{"formula": "C2H7N3S2", "sg": "P-1, no. 2", "case": "pressure: 1 GPa", "xc": "HSE06+D3(BJ)", "V/N [Å³ per atom]": 9.2}
{"formula": "Pd5AuIn4", "sg": "Immm, no. 71", "xc": "DFT-r2SCAN", "V/N [Å³ per atom]": 19.0}
{"formula": "stannite copper zinc tin sulphide", "case": "uniaxial [110] strain of +0.75%", "xc": "MACE-MPA-0+D3(BJ) (machine-learned potential)", "V/N [Å³ per atom]": 19.6, "experimental value": "unstrained Cu2ZnSnS4 (I-4): volume = 20.02 Å³/atom (293 K, diffraction)"}
{"formula": "TiRh4Zn2Ge", "sg": "I4mm, no. 107", "xc": "SevenNet-l3i5 (machine-learned potential)", "V/N [Å³ per atom]": 14.1}
{"formula": "BaCu2GeS4", "sg": "I-42m, no. 121", "xc": "DFT-HSE06", "V/N [Å³ per atom]": 21.7, "experimental value": "BaCu2GeS4 (P31): volume = 21.65 Å³/atom (diffraction)"}
{"formula": "TiW8", "sg": "I4/mmm, no. 139", "xc": "EAM (force field)", "V/N [Å³ per atom]": 16.0}
{"formula": "Se2F", "sg": "C2/m, no. 12", "xc": "rev-vdW-DF2", "V/N [Å³ per atom]": 19.8}
{"formula": "ordered Bi2S1.5Te1.5", "sg": "R3m, no. 160", "xc": "rev-vdW-DF2", "V/N [Å³ per atom]": 30.1}
{"formula": "PbCd2S3", "sg": "P3m1, no. 156", "xc": "DFT-r2SCAN", "V/N [Å³ per atom]": 28.4}
{"formula": "LaNiO3", "sg": "Imma, no. 74", "case": "-4.5% isotropic strain within the (001) plane", "xc": "SOGGA", "V/N [Å³ per atom]": 10.4, "experimental value": "unstrained LaNiO3 (R-3c): volume = 11.25 Å³/atom (diffraction)"}
{"formula": "Mo3S2Se4", "sg": "Cm, no. 8", "case": "+2.25% isotropic strain within the (001) plane", "xc": "PET-OMat-S+D3(BJ) (machine-learned potential)", "V/N [Å³ per atom]": 19.6}
{"formula": "La (lanthanum metal)", "sg": "Im-3m, no. 229", "case": "pressure: 2 GPa", "xc": "DFT-r2SCAN", "V/N [Å³ per atom]": 35.6, "experimental value": "La (Fm-3m) at ambient pressure: volume = 37.30 Å³/atom (diffraction)"}